Simulation summary

roquesite (CuInS2) by SevenNet-0 (machine-learned potential) -> formation energy per atom -0.49 eV atom⁻¹; vs measured: formation enthalpy = -221.7 kJ/mol
intermetallic Pt2Al (I4/mmm) by r2SCAN+SOC -> formation energy per atom -0.83 eV atom⁻¹; vs measured: Pt2Al (Pmma): formation enthalpy = -264 kJ/mol (quoted from the de Boer 1988 and Pretorius 1991 compilations)
antiperovskite Ca3SnO (Pm-3m) by SOGGA -> formation energy per atom -1.67 eV atom⁻¹
barium gallium antimonide (BaGaSb) (P3m1) by RPA@r2SCAN -> formation energy per atom -0.80 eV atom⁻¹
indium telluride (In2Te) (C2/m) by MS-PBEl (remark: doubtful: it includes the strain energy of another functional's geometry) -> formation energy per atom -0.15 eV atom⁻¹; vs measured: In2Te (phase not stated): formation enthalpy = -19 kcal/mol (298 K)
Ti2CO (P4/mmm) by DFT-LDA (remark: doubtful: it includes the strain energy of another functional's geometry) -> formation energy per atom -1.96 eV atom⁻¹
LaAlTeSe (P1), m/n superlattice, m = 2, n = 2 by DFT (r2SCAN) -> formation energy per atom -1.38 eV atom⁻¹
intermetallic TaVIr2 (P4/mmm), m/n superlattice, m = 1, n = 1 by SOGGA -> formation energy per atom -0.55 eV atom⁻¹
intermetallic Mg2PtCu3 (R-3m) by DFT (r2SCAN) -> formation energy per atom -0.38 eV atom⁻¹
intermetallic PdSn4 (Ccce) by PET-MAD-S 1.6 (machine-learned potential) -> formation energy per atom -0.15 eV atom⁻¹; vs measured: formation enthalpy = -135 kJ/mol
ordered Hf2CrZn0.5Cd0.5 (Pmmm), m/n superlattice, m = 1, n = 1 by MACE-MPA-0 (machine-learned potential) -> formation energy per atom -0.02 eV atom⁻¹
Pd3Se (Cmcm) by DFT (r2SCAN) -> formation energy per atom -0.20 eV atom⁻¹